DFT results

We ran DFT-r2SCAN on O substituting for N (site 3 of 3) in HfNb5N6 (space group P-6m2) (5.56% O) and found that its density of states N(E) averaged over approximately EF ± 0.4 eV is 0.234 states/eV per atom.
We ran DFT (LDA) on the neutral point defect V_Si (next to 4 Ge) in SnSi₂CGe₂ (space group Imm2) (supercell size: 30 atoms) and found that its density of states N(E) averaged over approximately EF ± 0.4 eV is 0.177 states/eV per atom.
When a neutral C vacancy (next to 1 Cr, 3 Ti and 2 V) in Ti4VCrC4 (space group C2/m) (30-atom cell) is calculated with DFT (LDA), the density of states N(E) averaged over approximately EF ± 0.4 eV is 0.639 states/eV per atom.
When BaHf3O6 (space group R3m) is calculated with LAK, the density of states N(E) averaged over approximately EF ± 0.4 eV is 0.410 states/eV per atom.
When Cl substituting for Te (site 2 of 3) in Hf3SSe2Te3 (space group P3m1) (16.7% Cl) is calculated with r2SCAN+D3(BJ), the density of states N(E) averaged over approximately EF ± 0.4 eV is 0.275 states/eV per atom.
When shandite-type Co₃Sn₂S₂ is calculated with DFT-PBE, the density of states N(E) averaged over approximately EF ± 0.4 eV is 0.541 states/eV per atom, the near-EF spin polarization is 16.42 % and the largest on-site spin moment is 0.226 Bohr magnetons. Experiment gives it an ordered moment of 0.3 μB (rhombohedral shandite, for Co, earlier transport measurements as cited).
When a neutral Mo-on-W antisite in WMoSi4 (space group C2/m) (36-atom cell) is calculated with DFT-PBEsol, the density of states N(E) averaged over approximately EF ± 0.4 eV is 0.121 states/eV per atom.
We ran LDA+U on MoO2 (space group Fd-3m) and found that its density of states N(E) averaged over approximately EF ± 0.4 eV is 0.665 states/eV per atom.
When SrCd (space group Pm3̄m) is calculated with optB88-vdW, the density of states N(E) averaged over approximately EF ± 0.4 eV is 0.729 states/eV per atom.
When Ru₄Rh₂CoNiAl₈ (space group Cmmm) is calculated with DFT-PBEsol, the density of states N(E) averaged over approximately EF ± 0.4 eV is 0.436 states/eV per atom and the E_mix (ref. Ru₂RhNiAl₄ and Ru₂RhCoAl₄, both Cmmm) is 0.471 meV per atom.
When the neutral point defect Pt_Co (next to 8 Al, 1 Co and 1 Rh) in RhPtCo₃Al₁₀ (space group Pm) (supercell size: 30 atoms) is calculated with DFT-PBE, the density of states N(E) averaged over approximately EF ± 0.4 eV is 0.409 states/eV per atom.
We ran DFT-PBE on α-Sn (space group Fd3̄m) and found that its density of states N(E) averaged over approximately EF ± 0.4 eV is 0.106 states/eV per atom and its largest normal-mode wavenumber at the simulation cell's Brillouin-zone center is 174.1 cm-1.
When the point defect Ti_Nb (site 2 of 3) in TaNb₅N₆ (space group P6̄m2) (6.67% Ti substitution) is calculated with optB88-vdW, the density of states N(E) averaged over approximately EF ± 0.4 eV is 0.220 states/eV per atom.
When the neutral point defect Ga_Cu in LaCuGa₃ (space group I4mm) (supercell size: 25 atoms) is calculated with r2SCAN+SOC, the density of states N(E) averaged over approximately EF ± 0.4 eV is 0.281 states/eV per atom.
We ran revTPSS on InAl5 (space group C2/m) and found that its density of states N(E) averaged over approximately EF ± 0.4 eV is 0.392 states/eV per atom.
We ran DFT (LDA) on ordered Al₀.₅In₀.₅ (space group P4/mmm) and found that its density of states N(E) averaged over approximately EF ± 0.4 eV is 0.396 states/eV per atom and its mixing energy relative to In and Al in the I4/mmm structure is 164.0 meV per atom.
We ran DFT-r2SCAN on the point defect Ta_Mo (site 3 of 3) in W₂Mo₅ (space group C2/m) (1-in-20 replacement) and found that its density of states N(E) averaged over approximately EF ± 0.4 eV is 0.508 states/eV per atom.
When the neutral point defect Ge_Si in MoGeSi (space group I4mm) (supercell size: 27 atoms) is calculated with DFT (LDA), the density of states N(E) averaged over approximately EF ± 0.4 eV is 0.186 states/eV per atom.
When Br substituting for Se in 1T-PtSe2 (space group P-3m1) (under -1.5% of biaxial strain in the (0001) plane, 1 in 18) is calculated with r2SCAN+rVV10, the density of states N(E) averaged over approximately EF ± 0.4 eV is 0.263 states/eV per atom.
We ran DFT-PBE on the neutral point defect Mo_W in W₂MoC₃ (space group P6̄m2) (supercell size: 24 atoms) and found that its density of states N(E) averaged over approximately EF ± 0.4 eV is 0.189 states/eV per atom.
We ran DFT-PBEsol on the neutral point defect Oᵢ in AuCu3-type ScIn₃ (space group Pm3̄m) (supercell size: 32 atoms) and found that its density of states N(E) averaged over approximately EF ± 0.4 eV is 0.445 states/eV per atom.
We ran r2SCAN+rVV10 on the point defect Ir_Pt (site 4 of 4) in Fe₄Pt₅Ni₇ (space group Cmm2) (10% Ir substitution) and found that its density of states N(E) averaged over approximately EF ± 0.4 eV is 0.577 states/eV per atom, its near-EF spin polarization is -49.07 %, its M_tot per cell is 41.59 Bohr magnetons and its largest on-site spin moment is 3.350 Bohr magnetons.
When HfTaSe₃Te (space group Pm) is calculated with rev-vdW-DF2, the density of states N(E) averaged over approximately EF ± 0.4 eV is 0.415 states/eV per atom.
When AlB₄N₄P (space group R3m) is calculated with DFT (LDA), the density of states N(E) averaged over approximately EF ± 0.4 eV is 0.033 states/eV per atom.
When the neutral point defect V_Ta (site 2 of 2) in ordered Ta₀.₇₅Nb₀.₂₅Se₂ (space group P6̄m2) (supercell size: 36 atoms) is calculated with PBE+rVV10L, the density of states N(E) averaged over approximately EF ± 0.4 eV is 0.551 states/eV per atom.
When NaTh₃ (space group Pm3̄m) is calculated with r2SCAN+SOC, the density of states N(E) averaged over approximately EF ± 0.4 eV is 1.290 states/eV per atom.
When the neutral point defect Nb_C (site 4 of 4) in VTa₂NbC₄ (space group Pmm2) (supercell size: 32 atoms) is calculated with rev-vdW-DF2, the density of states N(E) averaged over approximately EF ± 0.4 eV is 0.396 states/eV per atom.
When the neutral point defect V_Hf in rocksalt HfC (supercell size: 32 atoms) is calculated with DFT-r2SCAN, the density of states N(E) averaged over approximately EF ± 0.4 eV is 0.230 states/eV per atom.
When the point defect P_S in NbSnS₂ (space group P6₃/mmc) (1-in-16 replacement) is calculated with DFT-PBEsol (remark: doubtful), the density of states N(E) averaged over approximately EF ± 0.4 eV is 0.363 states/eV per atom.
When Cu₇AgCd₄ (space group Amm2) is calculated with DFT-r2SCAN, the density of states N(E) averaged over approximately EF ± 0.4 eV is 0.338 states/eV per atom.
When WRu₃O₈ (space group P2/m) is calculated with rSCAN, the density of states N(E) averaged over approximately EF ± 0.4 eV is 0.563 states/eV per atom.
We ran DFT-PBE on the point defect Al_Si (site 3 of 8) in ordered Hf₁.₅Zr₁.₅PdSi₄ (space group Pm) (12.5% Al substitution) and found that its density of states N(E) averaged over approximately EF ± 0.4 eV is 0.404 states/eV per atom.